First-principles data

At the r²SCAN+rVV10 level, MoCsOBr3F2 (100) (P-1, No. 2) shows a surface energy γ of 0.14 J/m^2. According to DFT (r2SCAN), ZnCd3Se4 (P-43m, No. 215) has a cell volume per atom of 27.2 Å^3/atom. According to r²SCAN+rVV10, Zn4MgTe5 (P3m1, No. 156) has a bulk modulus B0 of 49 GPa. At the DFT (r2SCAN) level, Fe5Zr (F-43m, No. 216) shows a ΔHf of -0.12 eV/atom. At the DFT (r2SCAN) level, ZnCd3Au4 (Pmma, No. 51) shows a charge-current spin polarization Pj (majority spin positive) of 0.00 %, a smallest unscreened plasma frequency for any polarisation direction of 7.36 eV, a free-carrier plasma frequency along the direction where it is highest of 8.47 eV, a resistivity–mean free path product of 10.6 10⁻¹⁶ Ω m², a resistivity times electron mean free path along the axis where the product is smallest of 9.6 10⁻¹⁶ Ω m² and a resistivity scaling figure of merit ρ0 × λ (worst axis) of 12.3 10⁻¹⁶ Ω m². According to DFT (r2SCAN), MgNb2N3 (P6322) has a cell volume per atom of 10.3 Å^3/atom. At the hybrid DFT (HSE06) level, AgHg2AlTe4 (I-42m) shows a calculated band gap Eg of 0.97 eV. According to r²SCAN+rVV10, AcSb (100) (Fm-3m, No. 225) has a surface energy γ of 0.64 J/m^2. At the hybrid DFT (HSE06) level, wurtzite BeTe (P63mc) (remark: with a line 93% as strong at 451 cm⁻¹) shows an ω of the strongest Raman mode in HSE06 of 469 1/cm. At the DFT (r2SCAN) level, WLa2O6 (0001) (P31c, No. 159) (remark: may be polar) shows a surface energy γ of 1.62 J/m^2. At the DFT (r2SCAN) level, potassium hydride (Cmcm, No. 63) shows a magnetic moment per atom of 0.00 μB per atom. According to DD-RSH-CAM with spin-orbit coupling, TiAlYBaO6 (Cm, No. 8) has a calculated band gap Eg of 4.33 eV. According to HSE06+D3, SmSbOSe2 (Pnma, No. 62) (remark: 4f moments left out) has a magnetic moment per atom of 0.00 μB per atom. According to DFT (r2SCAN), V3B4 (Immm) has a calculated band gap Eg of 0.00 eV. At the r²SCAN+DMFT at 600 K with a fixed double counting level, Ni8Fe (I4/mmm, No. 139) (double counting: fixed, bands: r2scan, kelvin: 600) shows a relative resistivity variation (assumed scattering rate 1/τ → 0.1/τ) of 35 %, a DMFT power factor in the paramagnetic state at 600 K of 10.6 μW/(cm K²) and a paramagnetic DMFT electronic thermal conductivity at 600 K of 31.7 W m⁻¹ K⁻¹. According to r²SCAN+rVV10, AlYSe2S (Pnma, No. 62) has a shear modulus G of 42 GPa and a modulus of elasticity in tension of 109 GPa. According to hybrid DFT (HSE06), MgEuSr2Si2O8 (P2_1/c, No. 14) has a calculated minimum direct energy gap of 3.06 eV. At the DFT (PBEsol) level, Sc5Se4 (R-3m) shows a D_calc of 4.83 g/cm^3, a formation energy ΔEcp relative to the most competing phases of 73 meV/atom and a N(EF) of 0.89 per eV per atom. At the vdW-DF-cx level, Rh3Te4 (P6_3/mmc, No. 194) shows a cell volume per atom of 21.6 Å^3/atom. According to DFT (r2SCAN), SnTiO4 (Cmmm, No. 65) has a calculated minimum direct energy gap of 2.21 eV. According to r²SCAN+rVV10, Hf3AlS6 (I4_1/amd, No. 141) has a magnetic moment per atom of 0.00 μB per atom. At the fully quasi-harmonic phonons in HSE06 (with r²SCAN's k-mesh correction) level, disilicon dinitride oxide (Cmc2_1, No. 36) shows a mean linear thermal expansivity at T = 300 K from fully quasi-harmonic HSE06 phonons of 0.8 ppm/K. In experiments on it, the linear thermal expansion coefficient is 2.86 10⁻⁶/K (polycrystal, 100% dense, 293 to 473 K, differential dilatometry). According to r²SCAN+rVV10, SnCs2Cl4 (Fmm2, No. 42) has a D_calc of 3.36 g/cm^3, a formation energy ΔEcp relative to the most competing phases of 31 meV/atom and a cohesive energy (E_coh) of 3.34 eV/atom. At the Boltzmann transport at a constant relaxation time (r²SCAN's bands fitted to HSE06's, with spin-orbit coupling) level, ZnSb2 (P4_12_12, No. 92) (temperature: 600, bands: hse06, doping: 19) shows a CRTA Seebeck coefficient α at 600 K for 10¹⁹ cm⁻³ electron doping of -451 μV K⁻¹, a conductivity mass of electrons (n = 10¹⁹ cm⁻³, T = 600 K) of 0.65 m₀, a complexity factor at 600 K under 10¹⁹ cm⁻³ electron doping of 4.1, a (S²σ)_max for electron doping (CRTA, τ = 10 fs, T = 600 K) of 33.3 μW/(cm K²), a best-axis power factor S²σ at optimal electron doping at 600 K for a relaxation time of 10 fs of 44.6 μW/(cm K²) and a best-to-worst-axis S²σ ratio at 600 K, at the electron concentration that maximises the best-axis S²σ of 4.0.